Calculated properties

PBEsol run on monoclinic Al4SnO8 [C2/m, No. 12] finished: average volume per atom = 10.6 Å3/atom
PBEsol run on tetragonal NiGa2Se4 [I-42m, No. 121] finished: average volume per atom = 22.2 Å3/atom
SevenNet-0 (machine-learned potential) run on CsRb2LaI6 [R3] finished: average volume per atom = 59.6 Å3/atom
PET-OMat-S (machine-learned potential) run on monoclinic Ca2La4CoNi3 [Cm, No. 8], -2% biaxial strain parallel to (001) finished: average volume per atom = 26.1 Å3/atom
r2SCAN+D3(BJ) run on monoclinic SrLa2O4 [C2/m, No. 12] (remark: doubtful: two programs disagree under rVV10) finished: average volume per atom = 17.7 Å3/atom
PBEsol run on tetragonal BaPdGeSi2 [I4mm, No. 107] finished: average volume per atom = 19.9 Å3/atom
PBEsol run on ScInSe2 [R-3m] finished: average volume per atom = 24.3 Å3/atom
HSE06 run on orthorhombic Rh2Cd3In [Fmmm, No. 69] finished: average volume per atom = 20.9 Å3/atom
HISS run on CrGe [P213] (remark: doubtful) finished: average volume per atom = 16.8 Å3/atom
PET-MAD-S 1.6 (machine-learned potential) run on rhombohedral ordered AlSb0.75As0.25 [R-3m, No. 166] finished: average volume per atom = 22.2 Å3/atom
r²SCAN run on tetragonal Mg2SiO4 [I-42d, No. 122] finished: average volume per atom = 11.1 Å3/atom; vs expt.: Mg2SiO4 (Pnma): volume 10.37 Å³/atom (295 K, diffraction)
TM run on full-Heusler MnCo2Sb finished: average volume per atom = 13.1 Å3/atom